First-principles data

With DFT (r2SCAN), we obtain for the (001) face of monoclinic KFeCl4 (potassium tetrachloroferrate(III)) (P2_1/c) (slab thickness = 14.6 Å) a net moment of 0.8 μB/atom.

Calculations on the (110) face of orthorhombic Ti-Sn compound Ti3Sn (Cmcm) (slab thickness = 10.0 Å) with HSEsol yield a calculated band gap of 0.0 eV.

Calculations on tetragonal Mg-Y-Sc-Pd compound MgYScPd3 (I4/mmm) with hybrid DFT (HSE06) yield an energy of formation of -1.0 eV/atom.

In the lab, Gd2S3 (phase not stated) shows a band gap of 2.55 eV. Calculations on Gd2S3 (Pnma) with HSE12 yield a calculated band gap of 1.4 eV.

With DFT (PBEsol), we obtain for tetragonal Mg-Pd-Bi compound Mg4Pd5Bi (P4/mmm) a volume of 17 Å³/atom.

Experimentally, bulk Sr (fcc, Fm-3m) has a band gap of 0 eV (a metal, no gap). With DFT (r2SCAN), we obtain for the (111) face of bcc strontium (slab thickness = 8.1 Å) a calculated band gap of 0.0 eV.

With hybrid DFT (HSE06), we obtain for Sb substituting for Pb in Sr4PbO5 (I4) (1 in 4) (remark: doubtful: a missing or small moment may come from starting with too little spin, or none) a calculated widest gap near the Fermi level of 2.552 eV and a calculated gap between filled and empty levels of 0.000 eV.

With HSEsol, we obtain for a neutral sulfur-site vacancy (V_S) (site 2 of 5) in a sheet of ordered Sn0.8Ge0.2SSe (supercell size: 30 atoms) (remark: doubtful) an electron affinity of 5.1 eV.

Calculations on hexagonal GaTi4C2S (P-6m2) with hybrid DFT (HSE06) yield a density of states within about 0.2 eV of the Fermi level of 0.203 states/eV per atom.

With DFT (r2SCAN), we obtain for Ge substituting for P in BaSrAg2P2 (P-3m1) (1 in 8) (remark: doubtful: the moment doesn't fit the electron count, so bands are partly filled on this k-mesh) a net spin moment of the cell of 0.537 μB and a largest spin moment on one atom of 0.095 μB.

Calculations on the (010) surface of MgZnTe2 (Pna21) (4.4 Å film) with HISS yield a calculated band gap of 4.0 eV.

Calculations on a neutral Zn-on-Bi antisite in Sr2ZnAsBi (P21/m) (30-atom cell) with DFT (r2SCAN) (remark: doubtful: the moment doesn't fit the electron count, so bands are partly filled on this k-mesh) yield a net spin moment of the cell of 0.833 μB and a largest spin moment on one atom of 0.054 μB.

Experiment gives CaAg (Cmcm) a volume of 27.22 Å³/atom (diffraction). Calculations on cubic Ca-Ag compound CaAg (Pm-3m) with DFT (PBEsol) yield a volume of 24 Å³/atom.

With DFT (r2SCAN), we obtain for the (100) surface of VPd5 (Cmmm) (3.8 Å film) a density of states within about 0.2 eV of the Fermi level of 0.670 states/eV per atom, a spin polarisation near the Fermi level of 48.20 % and a largest spin moment on one atom of 1.377 μB.

With r2SCAN+D3(BJ), we obtain for a two-dimensional (2D) nanosheet of rhombohedral tin platinum sulfide Sn2PtS6 (R-3) (thickness 1 layer) an ionization energy of 7.0 eV.

Calculations on substitutional arsenic on the manganese site (As_Mn) (5-fold site) in η-manganese(II) nitride (site fraction 1/24) with DFT (PBEsol) yield a density of states within about 0.4 eV of the Fermi level of 0.634 states/eV per atom, a spin polarisation near the Fermi level of -3.65 %, a net spin moment of the cell of 0.395 μB and a largest spin moment on one atom of 2.714 μB.

With DFT (PBEsol), we obtain for the (11-20) face of rhombohedral yttrium gallium selenide YGaSe2 (R-3m) (slab thickness = 4.0 Å) an ionization energy of 4.9 eV.

Calculations on the (100) surface of Nb2Al3 (C2/m) (10.4 Å film) with optB86b-vdW yield a work function of 4.2 eV.

Calculations on a neutral antimony-site vacancy (V_Sb) (site 2 of 6) in trigonal indium aluminum antimonide In5AlSb6 (P3m1) (supercell size: 36 atoms) with hybrid DFT (HSE06) yield a calculated gap between filled and empty levels of 0.000 eV.

With DFT (LDA), we obtain for the (11-20) face of hexagonal Ti-Au-Al compound TiAuAl (P6_3/mmc) (slab thickness = 8.8 Å) (remark: doubtful: it includes the strain energy of another functional's geometry) a surface energy of 2.0 J/m2.

With hybrid DFT (HSE06), we obtain for substitutional titanium on the iron site (Ti_Fe) in rhombohedral Fe2O3 (ferric oxide) (R-3c) (site fraction 1/16) a net spin moment of the cell of 54 μB and a largest spin moment on one atom of 4.117 μB.

With hybrid DFT (HSE06), we obtain for the (100) surface of Ti3Ag (P4/nmm) (5.7 Å film) (remark: doubtful: the cells may differ in a second way, such as a distortion that only some of them made, so their differences needn't come from the stated change) a density of states within about 0.2 eV of the Fermi level of 0.642 states/eV per atom.

With DFT (PBEsol), we obtain for the (100) face of tetragonal strontium titanium nitride SrTiN2 (P4/nmm) (slab thickness = 17.3 Å) a surface energy of 1.3 J/m2.

With DFT (PBEsol), we obtain for MgTaNi2 (P4/mmm) an elastic constant C13 of 72.28 GPa, an elastic constant C33 of 170.6 GPa, an elastic constant C44 of 51.72 GPa, a Poisson's ratio (Hill average) of 0.299, a longitudinal speed of sound in a polycrystal of 4.524 km/s and a transverse speed of sound in a polycrystal of 2.424 km/s.